Calculations on CoCuFePd (Pmmm) with GGA-PBE yield a magnetization M of 1.23 μB per atom. With rev-vdW-DF2, we obtain for Pt2S6Sn (P-3m1) a calculated bandgap of 0.28 eV. With MACE-MPA-0 (machine-learned potential), we obtain for AlCu2GaO4 (P-3m1) a cell volume per atom of 10.9 Å3/atom. When ZnS (F-43m) is measured, the electron mass is 0.2 m_e (infrared cyclotron resonance in pulsed fields). With LDA, we obtain for 4H-zinc monosulfide a conduction-band effective mass of 0.16 m_0.